formula; space group; system; lab value; functional; remark; result
Cs2HfTiBr6; P-3m1; -; -; DFT-LDA; -; "density of states within about 0.4 eV of the Fermi level 0.474 states/eV per atom; spin polarisation near the Fermi level 5.69 %; largest spin moment on one atom 1.022 μB"
fcc calcium; -; (110) face, d_slab = 5.8 Å; bulk Ca (Fm-3m): band gap 0 eV (a metal, no gap); PBE+D3(BJ); -; calculated band gap 0.0 eV
Pd2Au3; -; (100) film, about 8 Å thick ({211} on the underlying cubic axes), with Co for the outermost Pd; -; GGA-PBE; -; "density of states within about 0.2 eV of the Fermi level 1.336 states/eV per atom; spin polarisation near the Fermi level -71.81 %; largest spin moment on one atom 1.941 μB"
LiAu3; -; (111) film, about 9 Å thick, with Hg for the outermost Au; -; vdW-DF-C09; -; density of states within about 0.2 eV of the Fermi level 0.180 states/eV per atom
Pt4Se3STe4; -; two-dimensional (2D) nanosheet; -; SevenNet-0 (machine-learned potential); doubtful: the cell and its end members may not have kept one structure; energy of mixing from PtSeTe and PtSTe as such sheets 3.177 meV/atom
CdSnS2; R3m, no. 160; -; -; r²SCAN+D3(BJ); doubtful; mean electron mass 0.46 m_e
zinc(II) oxide; -; (110) slab, t ≈ 10 Å, outermost Zn atoms replaced with Cd; -; HSE06@PBE; -; ionization energy 6.6 eV
MnVO4; Pmn2_1, no. 31; (100) face, d_slab = 8.6 Å; -; GGA-PBE; -; ionization energy 5.7 eV
CuAl2-type AgIn2; -; (101) face, d_slab = 8.7 Å; -; GGA-PBEsol; -; surface energy 0.6 J/m2
Hf6Se10TeS; -; two-dimensional (2D) nanosheet; -; HSE; -; ionization energy 6.0 eV
Bi2O2Se; I4/mmm; (101) surface, 11.2 Å film; -; r²SCAN; doubtful: it includes the strain energy of another functional's geometry; surface energy 0.5 J/m2
NbMoWS6; P1; -; -; PBE+D3(BJ); -; energy of mixing from NbW2S6 and NbMo2S6 in the Cm structure -0.866 meV/atom